First-principles data

γ-GaSe, ultrathin sheet, 3 ML | PBE+D3(BJ) | calculated smallest direct gap 1.279 eV; vs experiment: GaSe (R3m): band gap 2.3 eV (film, doped, 3 layers, 77 K, Scanning tunnelling spectroscopy)
Na2Se3 (Cmc21) | PET-MAD-S 1.6 (machine-learned potential) | lowest optical phonon at the zone centre (negative if imaginary) 10.71 cm⁻¹
CrB-type CaSi | PBE (remark: doubtful) | mean Fermi velocity 3.521 10⁵ m/s
NbOSe (P63mc), sheet, 1 layer | LDA | cleavage energy 0.16 J/m2
wurtzite CdTe (P6₃mc, hexagonal), (112̄0)-oriented surface, 6.9 Å thin film | SCAN | ionization energy 5.68 eV; vs experiment: CdTe (F-43m): ionisation energy 5.8 eV
rhombohedral ordered AlP₀.₂₅As₀.₅Sb₀.₂₅ (R3m, rhombohedral) | PBE | calculated widest gap near the Fermi level 0.494 eV | calculated gap between filled and empty levels 0.494 eV
Ti₂AlN MAX phase, neutral O in an interstitial position, calculated in a cell of 32 atoms | PBEsol | largest shift of a host atom 0.359 Å
orthorhombic MgCdHgTe₃ (Imm2, orthorhombic) | PBEsol (remark: without LO-TO splitting) | highest zone-center phonon frequency 257 cm-1